Cs3CoI5 (Pnma): theory against experiment

Volume
- calculated, r2SCAN+U+rVV10: 46.06 Å³/atom
- lab: 47.30 Å³/atom (diffraction)